First-principles data

formula & symmetry & system & theory & remark & result & measured \\
\hline
SnSi5C3Ge3 & Pm & - & DFT (LDA) & - & N(E) within ~0.4 eV of E$_F$ 0.230 states/eV per atom & - \\
Tl$_6$AsSbO$_6$ & #8 & P = 2 GPa & DFT-PBE & - & distance from oxygen to the furthest atom in its first coordination sphere 1.993 Å; volumetric change -10.59 % & - \\
NbOCl$_3$ & #136 & - & HSE06@PBE & - & computed direct band gap 4.122 eV & - \\
ordered Cd$_{0.5}$Hg$_{0.5}$S & #156 & lattice fixed to that of CdHgSe$_2$ & DFT-PBEsol & doubtful: the gap is so narrow that the bands may be crossed or inverted & computed direct band gap 0.036 eV & - \\
cubic LaAlO3 & Pm-3m & -4.5% uniaxial strain along [111], other dimensions held & DFT-PBEsol & - & average nearest-neighbor distance 2.009 Å; shortest Al–neighbor distance in the first coordination shell 1.862 Å; distance from aluminum to the furthest atom in its first coordination sphere 1.862 Å & - \\
MgZn$_2$O$_3$ & #8 & uniaxial strain ∥ [100]: +0.8% & DFT (LDA) & - & computed direct band gap 1.315 eV & MgZn2O3 (alloy, P63mc): band gap 3.99 eV (film, optical transmission) \\
BaSrCrO$_3$ & #44 & - & DFT-PBEsol & not the ground state & atomic volume 16 Å³ per atom & - \\
PbO & - & two-dimensional (2D) nanosheet & GLLB-SC & - & harmonic mean of the directional hole effective masses 1.691 m₀ & - \\